DFT results

| Formula | Space group | Method | Remark | Result | experiment |
|---|---|---|---|---|---|
| ScCo2 | Fd-3m | r2SCAN | - | unit-cell edge length a 6.889 angstrom | a = 6.928 Å (MgCu2 type) |
| orthorhombic perovskite scandium aluminate | - | rev-vdW-DF2 | - | unit-cell edge length a 5.242 angstrom; b 7.241 angstrom; c 4.943 angstrom | a = 5.231, b = 7.2, c = 4.936 Å (293 K, diffraction, on the paper's own axes) |
| Na7Co2O6 | C2/c, No. 15 | vdW-DF2 | - | unit-cell edge length a 14.787 angstrom; b 5.812 angstrom; c 10.729 angstrom; beta 105.21 deg | - |
| Sr2SnSe5 | P21212, No. 18 | r2SCAN | - | unit-cell edge length a 12.166 angstrom; b 16.719 angstrom; c 8.691 angstrom | a = 12.057, b = 16.583, c = 8.639 Å (293 K, diffraction, on the paper's own axes) |
| Ca2N (dicalcium nitride) | R-3m, No. 166 | MS2 | - | unit-cell edge length a 3.592 angstrom; c 19.210 angstrom | a = 3.62 Å |
| monoclinic indium niobate | - | r2SCAN | - | unit-cell edge length a 4.858 angstrom; b 5.798 angstrom; c 5.153 angstrom; beta 91.02 deg | a = 4.836, b = 5.771, c = 5.144 Å (powder X-ray diffraction, on the paper's own axes) |
| NiPS3 | C2/m | LAK | - | unit-cell edge length a 5.923 angstrom; b 10.260 angstrom; c 6.874 angstrom; beta 106.98 deg | a = 5.808, b = 10.095, c = 6.63 Å (powder X-ray diffraction, on the paper's own axes) |
| InCl3 | C2/m | BLYP | it relaxed far from the starting structure | unit-cell edge length a 6.740 angstrom; b 11.673 angstrom; c 11.038 angstrom; beta 101.51 deg | a = 6.415, b = 11.09, c = 6.292 Å (229.99 K, X-ray diffraction, on the paper's own axes) |
| α-cadmium phosphide | P42/nmc, No. 137 | vdW-DF2 | - | unit-cell edge length a 9.153 angstrom; c 12.959 angstrom | a = 8.76, c = 12.3 Å (Zn3P2 type) |
| spinel zinc cobaltite | - | PBEsol | - | unit-cell edge length a 8.044 angstrom | a = 8.047 Å (spinel) |
| LuNi2B2C (lutetium nickel borocarbide) | I4/mmm, No. 139 | rVV10 | - | unit-cell edge length a 3.494 angstrom; c 10.570 angstrom | a = 3.472 Å (298 K) |
| strontianite (SrCO3) | Pnma | vdW-DF3-opt2 | - | unit-cell edge length a 5.947 angstrom; b 5.116 angstrom; c 8.408 angstrom | a = 5.11 Å (oP20, on the paper's own axes) |
| B20 PtAl | - | r2SCAN | - | unit-cell edge length a 4.875 angstrom | a = 4.864 Å (cubic chiral B20 (FeSi type), 300 K, powder XRD) |
| D019 yttrium trialuminide | P63/mmc, No. 194 | r2SCAN | - | unit-cell edge length a 6.287 angstrom; c 4.589 angstrom | a = 6.276, c = 4.582 Å |
| RbCuZrS3 | Cmcm, No. 63 | r2SCAN | - | unit-cell edge length a 3.767 angstrom; b 14.742 angstrom; c 9.830 angstrom | a = 3.76 Å (single crystal, 293 K, single-crystal X-ray diffraction, on the paper's own axes) |
| halite (sodium chloride) | - | BEEF-vdW | - | unit-cell edge length a 5.709 angstrom | a = 5.64 Å (cubic) |